1. Cd2HgTe3 (Pmn21), (100) surface, 4.6 Å film: r2SCAN VBM depth below vacuum 5.47 eV
2. NiO$_{8}$Pt$_{3}$, neutral Vac$_\text{O}$ (next to 1 Ni and 2 Pt) in a sheet, 36 atoms per supercell: HISS VBM depth below vacuum 8.74 eV
3. CuMgP (F$\bar{4}$3m, no. 216), (110) surface, 8.2 Å thin film: r2SCAN VBM depth below vacuum 3.38 eV
4. CaMgS$_{2}$ (Cmcm, no. 63), (001) surface, 10.9 Å thin film: PBEsol VBM depth below vacuum 5.17 eV
5. RbSe$_{2}$Ti, (001) thin film, thickness: approx. 8 Å, indexing: ordered cell, substitution: Te for outermost Se: SCAN+rVV10 VBM depth below vacuum 4.63 eV
6. Ca$_{2}$SnTe$_{3}$ (Immm, no. 71), (100) surface, 8.9 Å thin film: HISS VBM depth below vacuum 4.20 eV
7. Ba$_{2}$ClInO$_{3}$ (P4/nmm, no. 129), (100) surface, 10.5 Å thin film: HISS VBM depth below vacuum 5.58 eV
8. MgN$_{2}$Zr, (001) thin film, t$_{film}$ ≈ 11 Å, surface ∥ parent {11-20}_hex, Cd replacing the outermost Mg: LDA VBM depth below vacuum 4.11 eV
9. SrV$_{2}$O$_{6}$ (strontium metavanadate) (C2/c, no. 15), (001) surface, 5.6 Å thin film: PBEsol VBM depth below vacuum 8.04 eV
10. Ga$_{3}$In$_{3}$SSe$_{5}$, Zn$_\text{Ga}$ (next to 1 In, 2 S and 1 Se) in a sheet, 1/9 substitution: BEEF-vdW VBM depth below vacuum 5.92 eV
11. F$_{3}$Sn (Fm$\bar{3}$m, no. 225), (001) surface, 13.0 Å thin film: LDA VBM depth below vacuum 8.12 eV
12. I$_{2}$NbSeTe (C2/m, no. 12), freestanding sheet, 2 monolayers: HSEsol VBM depth below vacuum 5.38 eV
13. I$_{2}$N$_{2}$S (P2$_{1}$/c, no. 14), freestanding sheet, 1-layer-thick film: r2SCAN+rVV10 VBM depth below vacuum 5.72 eV
14. Mg2C (Fm-3m), (110) surface, 7.7 Å film: r2SCAN VBM depth below vacuum 4.00 eV
15. BaYCuSe3 (P21/m), (010) surface, 4.1 Å film: vdW-DF-C09 VBM depth below vacuum 4.71 eV
16. rutile titania (P4$_{2}$/mnm, no. 136), (110) surface, 9.8 Å thin film: SCAN VBM depth below vacuum 7.75 eV [lab value: ionisation energy = 8 eV ((110) face)]